Calculated properties

GaAl4Sb5 (Cm), neutral Sb interstitial, 30-atom cell
functional: DFT (r2SCAN)
calculated highest occupied to lowest unoccupied eigenvalue gap: 0.000 eV

HfTa2Nb2C5 (Imm2)
functional: DFT (PBEsol)
B0: 315 GPa

SnSi3 (P3m1), (11-20) slab, hydrogen-terminated film, 8.0 Å thick
functional: DFT (r2SCAN)
valence band maximum below the vacuum level: 4.89 eV

InGa2N3 (Cm), (010) slab, 5.0 Å thick
functional: DFT (PBE)
surface formation energy: 1.50 J m-2

B2 RuAl (Pm-3m), (110) surface, 12.7 Å film
functional: DFT (PBEsol)
surface formation energy: 2.58 J m-2

Ga6PAs2Sb3 (Pm), neutral Ga vacancy (site 2 of 6), 24-atom cell, from the pure elements
functional: PET-OMat-S (machine-learned potential)
energy of formation: 1.98 eV

4H-gallium(II) selenide, ultrathin sheet, number of layers: 4
functional: DFT-LDA
electron affinity: 4.40 eV
experiment: GaSe (phase not stated): electron affinity = 3.35 eV

Ga4SeS3, ultrathin sheet
functional: PBE+D4
remark: doubtful
valence band maximum below the vacuum level: 6.04 eV

Hf2SnGeO8 (Immm)
functional: DFT (PBE)
ρ: 7.825 g/cm3
average nearest-neighbor distance ⟨dNN⟩: 1.995 Å
lattice parameter along the a axis: 6.298 Å
length of lattice vector b: 6.728 Å
lattice constant c: 6.774 Å
average distance from Ge to its 6 nearest neighbors: 1.961 Å

AgCuBr2 (R3m)
functional: HSEsol
calculated minimum direct band gap: 1.895 eV

TiMo3CN (Imm2), (100) slab, 8.5 Å thick
functional: DFT-LDA
E_vac − EF: 4.30 eV

Ag3LiCd2 (P-3m1)
functional: DFT (PBEsol)
product of resistivity and electron mean free path in the ab plane: 9.679 10⁻¹⁶ Ω m²
ρ0λ along c: 9.164 10⁻¹⁶ Ω m²

Ge3Si4 (Cm), neutral silicon-site vacancy (V_Si) (site 6 of 8), Si-rich limit, 42-atom supercell
functional: MACE-MPA-0 (machine-learned potential)
energy of formation: 2.50 eV

HfSn3O8 (P3m1)
functional: MACE-MPA-0 (machine-learned potential)
average volume per atom: 30.0 A^3/atom

ZrHfSi2 (P2_1/m), indium-for-silicon substitution (In_Si) (next to 3 Hf, 2 Si and 4 Zr), 1 out of 16
functional: DFT (PBEsol)
density of states N(E) averaged over approximately EF ± 0.4 eV: 0.312 states/eV per atom

ScInN2 (C2/m)
functional: DFT-LDA
remark: doubtful
hole conductivity effective mass (directional harmonic mean): 0.588 m_e

In4GaP5 (Cm), neutral indium antisite on the phosphorus site (In_P) (site 1 of 5), 30 atoms/cell
functional: HSE06+D3(BJ)-ATM
calculated highest occupied to lowest unoccupied eigenvalue gap: 0.000 eV

Hf2TaC3 (Immm), (001) slab, 14.5 Å thick
functional: DFT (r2SCAN)
average nearest-neighbor distance ⟨dNN⟩: 2.220 Å
slab thickness between the outermost nuclei: 12.69 Å
minimum nearest-neighbour distance: 2.143 Å

germanium carbide (P-6m2), neutral carbon antisite on the germanium site (C_Ge), 36 atoms/cell
functional: hybrid DFT (HSE06)
calculated widest DOS gap near the Fermi level EF: 1.082 eV
calculated highest occupied to lowest unoccupied eigenvalue gap: 1.082 eV

c-silicon, (111) slab, hydrogen-terminated film, 12.6 Å thick
functional: RPBE
electron affinity: 3.66 eV

Sr4MgZnB4O12 (C2/m)
functional: HSE06@PBE
calculated energy band gap: 5.97 eV

rock-salt indium(III) phosphide (Fm-3m), (001) slab, 13.6 Å thick
functional: DFT (PBE)
surface formation energy: 0.37 J m-2
experiment: InP (F-43m): surface energy = 0.86 J/m² ((110) face, fracture surface energy)

bismuth selenochloride (Pnma), (010) slab, 4.2 Å thick
functional: DFT-LDA
electron affinity: 3.86 eV

Pb4Zr2HfTiO12 (Amm2)
functional: DFT (PBEsol)
ρ: 8.572 g/cm3
average nearest-neighbor distance ⟨dNN⟩: 2.071 Å
lattice parameter along the a axis: 8.107 Å
length of lattice vector b: 8.108 Å
lattice constant c: 8.426 Å
average distance from Ti to its 5 nearest neighbors: 1.950 Å

Ga3AlIn2N6 (P31m), (10-10) surface, 4.9 Å film
functional: DFT (PBEsol)
valence band maximum below the vacuum level: 5.19 eV

NaLiNb2O6 (R3), lead-for-lithium substitution (Pb_Li), 1 out of 4
functional: DFT (PBEsol)
remark: doubtful: it includes the strain energy of another functional's geometry
substitution energy E_sub: 2.96 eV

rock-salt indium(III) arsenide, (001) slab, 16.9 Å thick
functional: PET-MAD-S 1.6 (machine-learned potential)
surface formation energy: 0.39 J m-2
experiment: InAs (F-43m): surface energy = 0.43 J/m² (single crystal, (110) face, indentation)

FeCoNi (P3m1)
functional: EAM (force field)
elastic tensor component C44: 48.62 GPa
Poisson's ratio νH in the Hill approximation: 0.341
longitudinal acoustic velocity (polycrystalline average): 5.167 km/s
shear sound speed (polycrystalline): 2.537 km/s
Debye characteristic temperature from elastic data: 379.5 K
experiment: FeCoNi (alloy, Fm-3m): Poisson's ratio = 0.34 (isotropic average from single-crystal sound velocities)

Al4TeSeS2, neutral Se vacancy in a sheet, 32-atom cell
functional: LAK
remark: doubtful
electron affinity: 3.83 eV

white tin (tin)
functional: PET-OMAD-S (machine-learned potential)
average volume per atom: 26.8 A^3/atom
experiment: volume = 27.05 Å³/atom (diffraction)

TiNb2C3 (Immm)
functional: DFT (PBEsol)
formation energy per atom: -0.77 eV/atom

Sb4Se3Te3 (P-1), (110) slab, 7.0 Å thick
functional: DFT (PBEsol)
calculated minimum direct band gap: 0.693 eV